First-principles data

Within optB88-vdW, cubic AuYNa2Cl6 (space group Fm-3m) (at p = 2 GPa) is found to have an electron effective mass of 0.41 electron masses.

tetragonal CaTiO3 (space group I4/mcm) was studied in GGA-PBE, where its lattice constant a equals 5.409 Å, its lattice constant c equals 7.829 Å, its density equals 3.942 g/cm³, its mean distance to the nearest neighbour equals 2.057 Å, its shortest distance from Ca to its first shell of neighbours equals 2.442 Å and its longest distance from Ca to its first shell of neighbours equals 2.705 Å. In the lab, CaTiO3 (I4/mcm) shows a = 5.498, c = 7.783 Å (tetragonal I4/mcm, high-temperature phase, above 1498 K transition). In the lab, CaTiO3 (orthorhombic, Pnma) shows a density of 4.1 g/cm³.

monoclinic HfO2 (space group P21/c) (+1.5% biaxial strain in the (001) plane, other dimensions held) was studied in PET-MAD-S 1.6+D3(BJ) (machine-learned potential), where its energy relative to the unstrained cell equals 8.692 meV/atom and its mean in-plane stress, positive in tension equals 7.836 GPa.

Within SevenNet-l3i5 (machine-learned potential), orthorhombic TiSiO4 (space group Cmmm) is found to have a formation energy of -2.77 eV per atom.

tetragonal GaCuSrP2 (space group I-4m2) was studied in rev-vdW-DF2, where its volume equals 19.2 Å³ per atom.

Within optB88-vdW, rhombohedral MoTeSe (space group R3m) (+3% (0001) biaxial strain, out-of-plane dimension fixed) is found to have a calculated smallest direct gap of 0.962 eV.

Zn3HgSTe3 (space group P3m1) was studied in GGA-PBE (remark: doubtful: it includes the strain energy of another functional's geometry), where its formation energy equals -0.47 eV per atom.

Within RPBE, orthorhombic Ga4NP2As (space group Amm2) (at p = 8 GPa) is found to have a density of states within about 0.2 eV of the Fermi level of 0.073 states/eV per atom.

LiTaO3 (space group P21/c) was studied in PET-MAD-S 1.6 (machine-learned potential), where its lowest optical phonon at the zone centre (negative if imaginary) equals 58.00 cm⁻¹.

Fe6AuSn4 (space group R-3m) was studied in DFT-LDA, where its magnetic moment equals 1.10 μB per atom.

Fe3GaC (space group Pm-3m) (no spin) was studied in GGA-PBE, where its volume equals 10.4 Å³ per atom.

GaAl3N4 (space group P-4m2) (at 10 GPa) was studied in MACE-MPA-0+D3(BJ) (machine-learned potential), where its volume equals 10.2 Å³ per atom.

Within r2SCAN meta-GGA, trigonal Nb3ZrC2N2 (space group P-3m1) (P-3m1 configuration, 12% heteroatomic pairs) is found to have a density of 7.761 g/cm³, a mean distance to the nearest neighbour of 2.231 Å, a lattice constant a of 3.084 Å and a lattice constant c of 21.92 Å.

Within GGA-PBE, rhombohedral NaSbSeTe (space group R3m) is found to have a density of 4.972 g/cm³, a mean distance to the nearest neighbour of 2.996 Å, a lattice constant a of 4.286 Å, a lattice constant c of 22.13 Å and a mean distance from the Sb site to its 6 nearest neighbours of 3.006 Å.

Mg3ZnO4 (space group P-6m2) was studied in PBE+D4, where its formation energy equals -2.41 eV per atom.

cubic Ag6Mo (space group Fm-3m) ([111] axis strained by -1.5%, remaining dimensions unchanged) was studied in GGA-PBEsol, where its magnetic moment equals 0.57 μB per atom.

hexagonal Co3Ir (space group P-6m2) (biaxial ε∥ = +2%, (0001) plane) was studied in WC, where its magnetic moment equals 1.23 μB per atom.

Within HSEsol, tetragonal PbSnBa2O6 (space group P4/mmm) (remark: doubtful: the step to a band edge, which was taken from another method's bands, may not hold here) is found to have a calculated smallest direct gap of 1.066 eV.

Within HSE06@PBE, tetragonal WSnO5 (space group I4mm) is found to have a calculated smallest direct gap of 4.253 eV.

Within GGA-PBEsol, SbScAl2O6 (space group R3) is found to have a hole mass (harmonic mean over directions) of 1.462 m_e.

tetragonal ordered Zr0.5Ti0.5O2 (space group P-4m2) (at the lattice parameters of GeTiO4) was studied in GGA-PBE, where its calculated band gap equals 2.49 eV. As measured, unstrained Zr0.5Ti0.5O2 (alloy, Pbcn) has a band gap of 3.65 eV (diffuse reflectance at room temperature).

tetragonal HfGeO4 (space group P-4m2) (at p = 5 GPa) was studied in HSE06@PBE, where its calculated band gap equals 2.72 eV.

Within r2SCAN meta-GGA, In3GaP4 (space group Cm) is found to have a volume of 24.3 Å³ per atom.

Within GFN1-xTB (tight binding), orthorhombic ordered W0.25Mo0.75Se2 (space group Imm2) is found to have a volume of 19.7 Å³ per atom.